Simulation summary

crystal, space group, case, method, remark, result, measured
Sr₃Mg₄Sn₄, "Immm, #71", -, r²SCAN, -, calculated band gap 0.00 eV, -
Ir₃O, "P-3, #147", -, SCAN, -, calculated band gap 0.00 eV, -
Hf2Ni3Si5, Ibam, -, r²SCAN, -, formation energy -0.60 eV per atom, -
cadmium silicon phosphide chalcopyrite(110) slab, -, -, r²SCAN+rVV10, -, surface energy 0.95 J/m², -
Ga6Ge2BiAs3, Cm, -, r²SCAN, -, density 5.71 g/cm³; energy above competing phases 89 meV/atom; cohesive energy 3.12 eV/atom; states at Fermi level 0.25 per eV per atom, -
Th₄TiN₅, "Immm, #71", -, "r²SCAN, for its lowest face", -, surface energy 1.22 J/m²; work function 2.62 eV, -
LiTa(BO₃)₂, "R-3, #148", "ion: Cu, by: interstitial, directions: 1", "a search for hops corrected in HSE06 (with a learned potential, which alone relaxed some or all structures)", -, "migration barrier for interstitial Cu along the easiest path, by HSE06 0.78 eV", -
FeNi₈Ga₃, "P4/mmm, #123", -, r²SCAN, -, density 9.05 g/cm³; energy above competing phases 16 meV/atom; cohesive energy 4.47 eV/atom; states at Fermi level 0.50 per eV per atom, -
Ti₂TaN₃, "P6₃/mmc, #194", -, r²SCAN, -, net magnetic moment 0.00 μB per atom, -
calcium tungsten oxide (CaWO₄), "P2/c, #13", -, r²SCAN, -, formation energy -2.85 eV per atom, CaWO4 (I41/a): formation enthalpy = -2.837 eV/atom (298 K)
VO2, P21/c, -, HSE06, -, volume 11.0 Å³ per atom, volume = 9.84 Å³/atom (diffraction)
indium monotelluride (InTe), "P6₃/mmc, #194", -, HSE06, -, calculated band gap 1.13 eV, "InTe (P63/mmc): band gap = 1.8 eV (film, 2 layers, scanning tunnelling spectroscopy)"
sodium lanthanum titanate (NaLaTi₂O₆), "Pmc2₁, #26", (100) surface plane, r²SCAN, -, ionization potential 5.68 eV, -
CsWS₃(101) slab, "Immm, #71", -, r²SCAN+rVV10, -, ionization potential 5.02 eV, -
CrSnAsO₆, "P4₂nm, #102", -, r²SCAN+U, -, largest atomic moment 2.43 μB; magnetisation 0.00 T; lead of parallel spins over the best other order -1 meV per magnetic atom, -
Ba₃Ag₂, "R-3, #148", -, r²SCAN, -, volume 41.4 Å³ per atom, -
zinc diiodide (ZnI₂), "P-3m1, #164", -, r²SCAN+rVV10, -, volume 31.8 Å³ per atom, -
Sr₄AcAsSe₄, "P2₁/m, #11", -, HSE06, -, calculated least direct gap 1.49 eV; calculated band gap with spin-orbit coupling 1.44 eV, -
ordered Cd₀.₅Zn₀.₅Te, "P-4m2, #115", -, HSEsol, -, formation energy -0.55 eV per atom, -
Cs2SnO3, Cmcm, -, HSE06, -, formation energy -1.55 eV per atom, -
Cs3AsSe4, Pnma, -, HSE06+D3, -, net magnetic moment 0.00 μB per atom, -
Ge₁₀Si₃O₂₆, "P4₂/mnm, #136", -, r²SCAN, -, calculated least direct gap 2.68 eV, -
U4Zr5C9, I4/mmm, (110) surface, r²SCAN, -, surface energy 1.41 J/m², -
Li₂SrRuSi, "Cmcm, #63", -, r²SCAN, -, net magnetic moment 0.00 μB per atom, -
Er₂Pt₉Ga₃(110) slab, "C2/c, #15", -, r²SCAN, -, surface energy 1.59 J/m², -
HfGe, Pnma, dilute Cu solute, r²SCAN, -, heat of solution of Cu 0.35 eV; heat of solution of Cu at saturation 0.62 eV; change of volume by one atom of Cu -2.2 Å³; binding energy of Cu with a vacancy -0.03 eV, -
NaLiCaI₄, "Pnma, #62", -, r²SCAN, -, volume 37.5 Å³ per atom, -
Sr₂BiAlS₅, "Pnma, #62", Mg on the Al site, "the study of a defect (r²SCAN+rVV10, against HSE06's band edges, with one trapped carrier's self-interaction removed)", -, "defect's formation energy in mid-gap, under the growth that favours it 0.63 eV", -
Li₄RhTa₇O₂₂, "C2, #5", -, r²SCANh, -, largest atomic moment 0.91 μB; magnetisation 0.00 T; lead of parallel spins over the best other order -1 meV per magnetic atom, -
CaSc₇V₇O₂₈(SO₄), "Fmm2, #42", -, HSE06, -, density 3.69 g/cm³; energy above competing phases 19 meV/atom, -
V₅PtZn₂, "P-4m2, #115", -, r²SCAN, the magnetic order is undecided, largest atomic moment 0.49 μB; magnetisation 0.04 T; size of the spin polarisation at Fermi level 27 %; lead of parallel spins over the best other order -1 meV per magnetic atom, -
NaLiCdSnS₄(010) slab, "Pc, #7", against: water, "band alignment (HSE06, as a correction to r²SCAN+rVV10)", -, margin for making hydrogen at pH 7 by HSE06 0.94 eV; margin for making oxygen at pH 7 by HSE06 0.87 eV; limiting margin for splitting neutral water by HSE06 at the most stable face 0.87 eV, -